Co4Ir2TiW (#38)
functional: PET-OMat-S (machine-learned potential)
bulk modulus: 247 GPa

PbSnPCl (R3m)
functional: PET-OMat-S (machine-learned potential)
bulk modulus: 26 GPa

YInAl2N4 (P2/m)
functional: GGA-PBEsol
bulk modulus: 205 GPa

HfGeO4 (#65)
functional: GGA-PBE
bulk modulus: 208 GPa
observed: HfGeO4 (I41/a): bulk modulus 242 GPa (high-pressure angle-dispersive powder X-ray diffraction)

zinc blende MgTe
functional: PBE+SOC
bulk modulus: 35 GPa

Sc3BPb (Pm-3m)
functional: DFT-LDA
bulk modulus: 89 GPa

TiSiC2 (#156)
functional: PET-OMAD-S (machine-learned potential)
bulk modulus: 181 GPa

cubic perovskite IrBaO3
functional: GGA-PBE
bulk modulus: 161 GPa

InAlO3 (R3c)
functional: GGA-PBEsol
bulk modulus: 181 GPa

ZnCs4Cl6 (#229)
functional: GGA-PBEsol
bulk modulus: 12 GPa

CuZn3O4 (P3m1)
functional: MACE-MPA-0 (machine-learned potential)
bulk modulus: 128 GPa

ordered In0.5Ga0.25Al0.25Sb (#156)
functional: MACE-MPA-0 (machine-learned potential)
bulk modulus: 44 GPa

Al (#225)
functional: GGA-PBEsol
bulk modulus: 80 GPa
observed: bulk modulus 70 GPa (approximate)

In2NP (#115)
functional: vdW-DF-C09
bulk modulus: 85 GPa

ordered InSe0.75S0.25 (#156)
functional: r2SCAN+rVV10
bulk modulus: 29 GPa

Sn2Li7 (#65)
functional: PET-OMAD-S (machine-learned potential)
bulk modulus: 28 GPa